DFT results

According to r2SCAN, monoclinic Ba₂CuO₅B (space group P2/m) has a net magnetic moment of 0.00 μB/atom. At the r2SCAN+rVV10 level, alpha-PbO2-type zinc fluoride shows a net magnetic moment of 0.00 μB/atom. At the r2SCAN level, Mn2CoGa (space group Imm2) shows a net magnetic moment of 0.00 μB/atom. In the lab, Mn2CoGa (F-43m) shows a saturation moment per atom of 0.525 μB (5 K, magnetometry). At the r2SCAN level, hexagonal ErFe₃B₂ (erbium iron boride) (space group P6/mmm) (remark: 4f moments left out) shows a net magnetic moment of 0.00 μB/atom.